Simulation summary

Rb2NiS2 [Immm], As substituting for S, 12.5% As by HSE06 => calculated widest gap near the Fermi level 1.496 eV, calculated gap between filled and empty levels 1.496 eV, net spin moment of the cell 1 μB, largest spin moment on one atom 1.131 μB
ordered Bi2S0.5Te2.5 [P1, No. 1], Se-on-Te substitution (site 5 of 5), 1 in 15 by HSE06+D3(BJ) => calculated widest gap near the Fermi level 0.944 eV, calculated gap between filled and empty levels 0.944 eV
PbB2O3F2 [P31m, No. 157], neutral interstitial Cu atom, 24-atom cell by rev-vdW-DF2 => calculated widest gap near the Fermi level 2.527 eV, calculated gap between filled and empty levels 0.000 eV
Ga2S3 [Cm, No. 8], Ge-on-Ga substitution (site 4 of 4), 1 in 12 by HSE06 (remark: doubtful) => calculated widest gap near the Fermi level 0.736 eV; vs measured: undoped Ga2S3 (monoclinic, Cc): band gap 3.05 eV (single crystal, 300 K, thermoreflectance)
Ca6Sn2O [Fm-3m, No. 225] by HSE06 => calculated widest gap near the Fermi level 0.670 eV, calculated gap between filled and empty levels 0.670 eV
ordered Sr0.5Ca0.5UO4 [P2/m, No. 10], neutral U monovacancy (site 1 of 2), 24-atom cell by B3PW91 (remark: doubtful) => calculated widest gap near the Fermi level 3.214 eV
galena (PbS) [Fm-3m, No. 225], Se-on-S substitution, 12.5% Se by HSE06 => calculated widest gap near the Fermi level 0.818 eV, calculated gap between filled and empty levels 0.818 eV; vs measured: undoped PbS (Fm-3m): band gap 0.42 eV (300 K)
CaPS3, C-on-P substitution in a sheet, 1 in 6 by r²SCAN (remark: doubtful: the cell's symmetry or starting geometry may have kept it from a lower structure) => calculated widest gap near the Fermi level 2.499 eV, calculated gap between filled and empty levels 0.431 eV
AgInSnTe4 [I-4, No. 82] by PBEsol => calculated widest gap near the Fermi level 0.430 eV, calculated gap between filled and empty levels 0.430 eV
MgCdZn4O6 [Pm] by LDA+U => calculated widest gap near the Fermi level 1.030 eV, calculated gap between filled and empty levels 1.030 eV
NaAuO2 [Cmcm, No. 63] by evGW0@r2SCAN => calculated widest gap near the Fermi level 3.486 eV, calculated gap between filled and empty levels 3.486 eV
Sc2TiVO6 [R3, No. 146] by LDA+U (remark: not the ground state) => calculated widest gap near the Fermi level 2.164 eV, calculated gap between filled and empty levels 1.062 eV
CsSrCO3F [Amm2, No. 38], Lu-on-Sr substitution, 1 in 4 by HSE06 => calculated widest gap near the Fermi level 5.730 eV, calculated gap between filled and empty levels 0.000 eV
CaMgSc4O8 [R3m, No. 160] by DD-r2SCANH => calculated widest gap near the Fermi level 6.963 eV, calculated gap between filled and empty levels 6.963 eV
MgCdSi2P4 [I-4] by r2SCAN0 => calculated widest gap near the Fermi level 2.930 eV, calculated gap between filled and empty levels 2.930 eV
ordered Ga0.8Al0.2As [I-4m2, No. 119], neutral antisite Ga on the Al sublattice, 50-atom cell by r²SCAN => calculated widest gap near the Fermi level 1.177 eV, calculated gap between filled and empty levels 1.177 eV; vs measured: Ga0.8Al0.2As (alloy, F-43m): band gap 1.7 eV (film, host layers of quantum well solar cell)
ScIn5N6 [P3m1, No. 156] by r2SCAN0 => calculated widest gap near the Fermi level 2.137 eV, calculated gap between filled and empty levels 2.137 eV
K2LiAlH6 [Fm-3m, No. 225], neutral K monovacancy, 40-atom cell by WC => calculated widest gap near the Fermi level 2.402 eV, calculated gap between filled and empty levels 0.000 eV
MgCd2Zn3Se6 [Cm], neutral Zn-on-Cd antisite (site 1 of 2), 36-atom cell by RS-DDH => calculated widest gap near the Fermi level 2.381 eV, calculated gap between filled and empty levels 2.381 eV
In3AlN4 [Amm2], neutral N vacancy (next to 2 Al and 2 In), 32-atom cell by HSE06 => calculated widest gap near the Fermi level 1.511 eV, calculated gap between filled and empty levels 0.000 eV
CaIn2TiO6 [R3, No. 146], neutral antisite In on the Ca sublattice, 40-atom cell by PBEsol => calculated widest gap near the Fermi level 2.363 eV, calculated gap between filled and empty levels 0.000 eV
ordered CdSe0.5Te0.5 [Cm, No. 8], As-on-Te substitution (site 3 of 4), 25% As by HSE06 => calculated widest gap near the Fermi level 0.726 eV, calculated gap between filled and empty levels 0.000 eV
BeSiP2 [I-42d, No. 122], S-on-P substitution, 1 in 32 by HSE06 => calculated widest gap near the Fermi level 1.734 eV, calculated gap between filled and empty levels 0.000 eV
In3AlAs2Sb2 [Pmm2] by B1WC => calculated widest gap near the Fermi level 0.496 eV, calculated gap between filled and empty levels 0.496 eV